Crystal  Space group  System  Method  Remark  Result  expt.
ordered InTa0.5Nb0.5O4  P2  +1.5% biaxial (010) strain at constant perpendicular cell length  DFT (r2SCAN)  -  total energy per atom referenced to zero strain 7.310 meV per atom; mean biaxial stress (tension positive) 6.261 GPa  -
TiV2Ga3  Cmmm  -2.4% uniaxial strain along [010]  PET-OMAD-S (machine-learned potential)  -  average volume per atom 14 Å^3/atom  -
CdAg2Zn  C2/m  -  hybrid DFT (HSE06)  -  density of states within about 0.4 eV of the Fermi energy 0.223 states/eV per atom  -
ordered Mg0.75Zn0.25Ge2  R-3m  -  HISS  -  calculated band gap 0.0 eV  -
ilmenite-type NaNbO3  R-3  -1% biaxial strain in the (0001) plane  DFT (r2SCAN)  -  calculated band gap 4.6 eV  unstrained NaNbO3 (Pbcm): band gap = 3.4 eV (photoconductivity)
MgSc2GeO6  P-3m1  -0.8% biaxial strain parallel to (0001)  SevenNet-l3i5 (machine-learned potential)  without LO-TO splitting  ω_max(Γ) 774 cm⁻¹  -
wolframite-type NiMoO4  P2/c  uniaxially strained by -1.2% along [100]  r2SCAN+rVV10  not the ground state  maximum site-projected spin moment 1.666 μB  unstrained NiMoO4 (C2/m): ordered moment = 1.45 μB (for Ni, 1.5 K, neutron powder diffraction)
Pb3SnS2Se2  Cmmm  under 4 GPa pressure  DFT-PBEsol  -  calculated band gap 0.0 eV  -